DFT results

We ran DFT (PBE) on NiCsCl<sub>3</sub> in Pm-3m, No. 221 and found that its max. atomic moment is 1.32 μ_B, its saturation magnetisation μ_0M_s is 0.00 T and its energetic preference for ferromagnetism over the lowest-lying alternative ordering is -304 meV per magnetic atom. Experimentally, NiCsCl3 (P63/mmc) has an ordered moment of 1.1 μB (for Ni, neutron diffraction).
When AlNiVSc in F-43m, No. 216 is calculated with DFT (r2SCAN), the max. atomic moment is 2.43 μ_B, the saturation magnetisation μ_0M_s is 0.58 T, the Fermi-level spin polarization magnitude is 31 % and the energetic preference for ferromagnetism over the lowest-lying alternative ordering is 88 meV per magnetic atom.
We ran r²SCAN+U on V<sub>2</sub>NaF<sub>5</sub> in Imm2, No. 44 (remark: the magnetic order is undecided) and found that its max. atomic moment is 2.27 μ_B, its saturation magnetisation μ_0M_s is 0.70 T and its energetic preference for ferromagnetism over the lowest-lying alternative ordering is 0.0 meV per magnetic atom.
We ran r²SCAN+U on Fe<sub>2</sub>LiO<sub>3</sub> in Cc, No. 9 and found that its max. atomic moment is 3.79 μ_B, its saturation magnetisation μ_0M_s is 0.00 T and its energetic preference for ferromagnetism over the lowest-lying alternative ordering is -99 meV per magnetic atom.
When InMn<sub>2</sub>AsTe in I4mm, No. 107 is calculated with r²SCAN+rVV10, the max. atomic moment is 3.96 μ_B, the saturation magnetisation μ_0M_s is 0.00 T and the energetic preference for ferromagnetism over the lowest-lying alternative ordering is -403 meV per magnetic atom.
When RuRbOF<sub>4</sub> in P2<sub>1</sub>/m, No. 11 is calculated with r²SCAN+rVV10, the max. atomic moment is 1.21 μ_B, the saturation magnetisation μ_0M_s is 0.00 T and the energetic preference for ferromagnetism over the lowest-lying alternative ordering is -277 meV per magnetic atom.
We ran DFT (PBE) on Ta<sub>2</sub>Mn<sub>2</sub>La<sub>3</sub>O<sub>12</sub> in P1, No. 1 and found that its max. atomic moment is 3.64 μ_B, its saturation magnetisation μ_0M_s is 0.01 T, its Fermi-level spin polarization magnitude is 8 % and its energetic preference for ferromagnetism over the lowest-lying alternative ordering is -10 meV per magnetic atom.
When VTi<sub>2</sub>N<sub>3</sub> in I4/mmm, No. 139 is calculated with DFT (r2SCAN), the max. atomic moment is 1.45 μ_B, the saturation magnetisation μ_0M_s is 0.00 T, the Fermi-level spin polarization magnitude is 0.0 % and the energetic preference for ferromagnetism over the lowest-lying alternative ordering is -106 meV per magnetic atom.
We ran DFT (r2SCAN) on MoVFeO<sub>7</sub> in P-1, No. 2 and found that its max. atomic moment is 3.88 μ_B, its saturation magnetisation μ_0M_s is 0.00 T and its energetic preference for ferromagnetism over the lowest-lying alternative ordering is -13 meV per magnetic atom. As measured, MoVFeO7 (P-1) has an ordered moment of 4 μB (for Fe, at 4 K, by neutron diffraction).
We ran DFT (r2SCAN) on RhCo<sub>3</sub> in Pm-3m, No. 221 and found that its max. atomic moment is 2.12 μ_B, its saturation magnetisation μ_0M_s is 1.69 T, its Fermi-level spin polarization magnitude is 61 % and its energetic preference for ferromagnetism over the lowest-lying alternative ordering is 199 meV per magnetic atom.
We ran DFT (r2SCAN) on Co2HfSi in Fm-3m and found that its max. atomic moment is 1.18 μ_B, its saturation magnetisation μ_0M_s is 0.45 T, its Fermi-level spin polarization magnitude is 100 % and its energetic preference for ferromagnetism over the lowest-lying alternative ordering is 146 meV per magnetic atom.
When FeP in P4<sub>2</sub>/mmc, No. 131 is calculated with DFT (PBE), the max. atomic moment is 0.86 μ_B, the saturation magnetisation μ_0M_s is 0.00 T, the Fermi-level spin polarization magnitude is 0.0 % and the energetic preference for ferromagnetism over the lowest-lying alternative ordering is -16 meV per magnetic atom. Experimentally, FeP (MnP type, Pnma) has an ordered moment of 0.41 μB (for Fe, double helix).